First-principles data

We ran GGA-PBEsol on Fe3Mn6GeSi2 (#164) and found that its lattice constant a is 3.934 Å, its lattice constant c is 9.645 Å, its density is 8.040 g/cm³, its mean distance to the nearest neighbour is 2.387 Å, its shortest distance from Mn to its first shell of neighbours is 2.375 Å and its longest distance from Mn to its first shell of neighbours is 2.828 Å. When intermetallic Tb3Fe4Sn4 (#42) is calculated with GGA-PBE, the lattice constant a is 10.98 Å, the lattice constant b is 11.05 Å and the lattice constant c is 7.829 Å. We ran GGA-PBEsol on InAlPSb (#25) (P = 2 GPa) and found that its lattice constant a is 5.207 Å, its lattice constant b is 5.182 Å, its lattice constant c is 3.118 Å, its density is 5.813 g/cm³, its mean distance to the nearest neighbour is 2.679 Å and its shortest distance from In to its first shell of neighbours is 2.650 Å. When BaSrHfTiO6 (#129) (-1.5% equibiaxial strain in (001)) is calculated with GGA-PBEsol, the lattice constant a is 5.644 Å, the lattice constant c is 8.104 Å, the density is 7.040 g/cm³, the mean distance to the nearest neighbour is 2.139 Å, the shortest distance from Ba to its first shell of neighbours is 2.806 Å and the longest distance from Ba to its first shell of neighbours is 2.882 Å. When the molybdenum vanadium rhenium sulfide Mo2VReS8 (#25) (+1.2% equibiaxial strain in (010)) is calculated with r2SCAN+D3(BJ), the lattice constant a is 3.222 Å, the lattice constant b is 11.85 Å, the lattice constant c is 5.554 Å, the density is 5.368 g/cm³, the mean distance to the nearest neighbour is 2.374 Å and the shortest distance from Mo to its first shell of neighbours is 2.392 Å. When the scandium indium gallium oxide Sc2InGaO6 (#146) (-1.2% equibiaxial strain in (0001)) is calculated with GGA-PBEsol, the lattice constant a is 5.225 Å, the lattice constant c is 14.32 Å, the density is 5.449 g/cm³, the mean distance to the nearest neighbour is 2.010 Å, the shortest distance from O to its first shell of neighbours is 1.953 Å and the longest distance from O to its first shell of neighbours is 2.280 Å. We ran GGA-PBE on the magnesium zinc oxide MgZn5O6 (#157) and found that its lattice constant a is 5.694 Å, its lattice constant c is 5.285 Å, its density is 5.005 g/cm³ and its mean distance to the nearest neighbour is 1.996 Å. When In3PAs2 (#156) is calculated with GGA-PBEsol, the lattice constant a is 4.255 Å, the lattice constant c is 10.43 Å, the density is 5.333 g/cm³ and the mean distance to the nearest neighbour is 2.590 Å. When the nickel bismuth bromide Ni2BiBr (#187) (P = 10 GPa) is calculated with GGA-PBEsol, the lattice constant a is 3.876 Å, the lattice constant c is 5.059 Å, the density is 10.25 g/cm³, the mean distance to the nearest neighbour is 2.513 Å and the mean distance from the Bi site to its 6 nearest neighbours is 2.589 Å. When intermetallic CoPt3Cu2 (#156) (-4.5% equibiaxial strain in (11-20)) is calculated with GGA-PBEsol, the lattice constant a is 2.629 Å, the lattice constant c is 12.27 Å, the density is 16.67 g/cm³, the mean distance to the nearest neighbour is 2.466 Å, the shortest distance from Co to its first shell of neighbours is 2.385 Å and the longest distance from Co to its first shell of neighbours is 2.826 Å. We ran GGA-PBE on Pb3SnTi2O9 (P4/mmm) and found that its lattice constant a is 4.029 Å, its lattice constant c is 12.02 Å, its density is 8.342 g/cm³ and its mean distance to the nearest neighbour is 2.148 Å. When MoFeCo2P2 (P-62m) (+2% uniaxial strain along [0001]) is calculated with GGA-PBE, the lattice constant a is 5.738 Å, the lattice constant c is 7.364 Å, the density is 7.869 g/cm³, the mean distance to the nearest neighbour is 2.237 Å, the shortest distance from P to its first shell of neighbours is 2.168 Å and the longest distance from P to its first shell of neighbours is 2.605 Å. When the hafnium telluride HfTe2 (#164) (+1% equibiaxial strain in (0001)) is calculated with PBE+D3(BJ), the lattice constant a is 3.927 Å, the lattice constant c is 6.539 Å, the density is 8.245 g/cm³, the mean distance to the nearest neighbour is 2.879 Å, the shortest distance from Te to its first shell of neighbours is 2.879 Å and the longest distance from Te to its first shell of neighbours is 2.879 Å. Experimentally, unstrained HfTe2 (P-3m1) has a = 3.951, c = 6.658 Å. When SiS2 (#14) (+1.5% equibiaxial strain in (100)) is calculated with PBE+D3(BJ), the lattice constant a is 6.129 Å, the lattice constant b is 7.826 Å, the lattice constant c is 5.912 Å, the density is 2.228 g/cm³, the mean distance to the nearest neighbour is 2.141 Å and the shortest distance from S to its first shell of neighbours is 2.139 Å. In the lab, unstrained SiS2 (orthorhombic, Ibam) shows a density of 2.02 g/cm³. We ran DFT-LDA on the indium gallium nitride InGaN2 (#156) (+0.75% equibiaxial strain in (0001)) and found that its lattice constant a is 3.349 Å, its lattice constant c is 5.435 Å, its density is 6.685 g/cm³, its mean distance to the nearest neighbour is 1.982 Å, its shortest distance from In to its first shell of neighbours is 2.092 Å and its longest distance from In to its first shell of neighbours is 2.156 Å. We ran GGA-PBEsol on Ag2Ga3Al3 (P-4m2) and found that its lattice constant a is 4.004 Å, its lattice constant c is 8.409 Å, its density is 6.230 g/cm³ and its mean distance to the nearest neighbour is 2.831 Å.